DFT results

NiTeO2 in P1; PBEsol; largest spin moment on one atom 1.095 μB
MgCd₂STe₂ in No. 156, (112̄0)-oriented surface, 4.4 Å thick film; r2SCAN+D4; surface energy 0.3 J/m²
GaAlSb₂ in No. 122, (110)-oriented surface, 17.4 Å thick film; HISS+SOC; ionization energy 5.1 eV
Ag₁₂Zn₃Al in No. 123, neutral missing zinc atom (site 1 of 2), 32-atom simulation cell, with respect to the elemental phases; r2SCAN; formation energy 0.7 eV
CoRh₄PtNi₂ in No. 8; HSE06 (remark: doubtful: it includes the strain energy of another functional's geometry); formation energy -0.2 eV per atom
RbCaCl3 in P4/mbm, (101) surface, 6.5 Å film; HSE12; calculated band gap 6.0 eV
Pt₂AgSe₄ in No. 141, palladium atom occupying a platinum lattice site, 1 out of 8; PET-OMat-S (machine-learned potential); substitution energy 0.1 eV
Ir4Al in I4/m, (101) surface, 9.7 Å film; HSE06; density of states within about 0.2 eV of the Fermi level 0.516 states/eV per atom
Na₃CrO₄, slab model of the (100) surface, ≈10-Å-thick layer with the outermost O substituted by S, indices in the ordered crystal's lattice basis; HSE06 (remark: doubtful); electron affinity 4.2 eV
Sc₂RhGa₃ in No. 194, (101̄0)-oriented surface, 4.5 Å thick film; r2SCAN+rVV10; work function 3.5 eV
ScTiNi₂Pd₄ in No. 115; r2SCAN; density of states within about 0.4 eV of the Fermi level 0.676 states/eV per atom; energy of mixing from ScTiPd6 and ScTiNi6 in the P4/mmm structure 29.46 meV/atom
Na₃MoO₃F₃ in No. 146, neutral missing fluorine atom, supercell size: 30 atoms; r2SCAN+rVV10 (remark: doubtful: the result may have an error that comes from the set-up or the analysis); largest spin moment on one atom 0.339 μB
Cu₁₁Al in No. 189; EAM (force field); lowest optical phonon at the zone centre (negative if imaginary) 82.01 cm⁻¹
Tl₂Cu₂HfSe₄ in No. 12, (010)-oriented surface, 3.8 Å thick film; PBEsol; electron affinity 4.0 eV
Zr2Ag3 in P4/nmm, (100) surface, 5.2 Å film; HSE06 (remark: doubtful: it includes the strain energy of another functional's geometry); surface energy 1.6 J/m²
InGa₅AlSb₇ in No. 8, selenium atom occupying an antimony lattice site (site 4 of 7), 1 out of 21; r2SCAN+SOC (remark: doubtful: it includes the strain energy of another functional's geometry); substitution energy 0.0 eV
ZrTiAs₂ in No. 186, (112̄0)-oriented surface, 9.2 Å thick film; GAM (remark: doubtful: it includes the strain energy of another functional's geometry); surface energy 1.1 J/m²
CaCu₂O₃ in No. 59, bismuth atom occupying a copper lattice site, 1 out of 16; SOGGA (remark: doubtful: it includes the strain energy of another functional's geometry); substitution energy 0.0 eV
HfAg in P4/nmm, (001) surface, 6.5 Å film; r2SCAN; work function 4.1 eV
PdPtCo2Ge2 in P4mm, neutral Co-on-Pt antisite, 24-atom cell, from the pure elements; HSE06 (remark: doubtful: it includes the strain energy of another functional's geometry); formation energy 0.8 eV
ZrSn₂Se₆, phosphorus atom occupying a selenium lattice site in a sheet, 1 out of 24; MS1 (remark: doubtful: it includes the strain energy of another functional's geometry); substitution energy 2.0 eV
RhB in P63/mmc, (10-10) surface, 11.6 Å film; r2SCAN+rVV10; calculated band gap 0.0 eV
MnCu₄S₅ in No. 82, (100)-oriented surface, 16.2 Å thick film; HSE06; density of states within about 0.2 eV of the Fermi level 0.252 states/eV per atom; spin polarisation near the Fermi level 97.03 %; largest spin moment on one atom 3.219 μB
PdAuSb₂ in No. 164, (101̄0)-oriented surface, 14.7 Å thick film; PBEsol; surface energy 0.7 J/m²
Ca₃VN₃ in No. 63, tin atom occupying a vanadium lattice site, 1 out of 4; HISS (remark: doubtful); calculated widest gap near the Fermi level 1.235 eV
Cu₃SbTe₄ in No. 31; PET-MAD-S 1.6 (machine-learned potential); bulk modulus 50 GPa
bismuth orthosilicate in No. 220, cobalt atom occupying a silicon lattice site, 1 out of 6; evGW0@r2SCAN (remark: doubtful); calculated widest gap near the Fermi level 3.630 eV; vs expt.: undoped Bi4Si3O12 (I-43d): optical gap = 4.35 eV (single crystal, transmission cut-off wavelength)
Ca₂Pd₆As₃ in No. 157, neutral arsenic antisite on the palladium site (10-fold site), supercell size: 33 atoms; r2SCAN+SOC; density of states within about 0.4 eV of the Fermi level 0.343 states/eV per atom
ZnSi₂O₅ in No. 63; rigid-ion Morse (force field) (remark: doubtful: it relaxed to a cell whose proportions differ from the given one's by over 8%); volume 10 Å³ per atom
Ti₃Ru in No. 71, (010)-oriented surface, 4.4 Å thick film; r2SCAN+rVV10; density of states within about 0.2 eV of the Fermi level 1.533 states/eV per atom
delafossite AgInO2 in R-3m, Hf substituting for In, 1 in 7; PET-OMat-S (machine-learned potential); substitution energy -5.1 eV
silver aluminum ditelluride in No. 122, hafnium atom occupying a silver lattice site, 1 out of 10; HSE06; calculated widest gap near the Fermi level 1.005 eV; net spin moment of the cell 1 μB; largest spin moment on one atom 1.070 μB; vs expt.: undoped AgAlTe2 (I-42d): band gap = 2.27 eV (300 K, room-temperature measurement quoted from Tell et al.)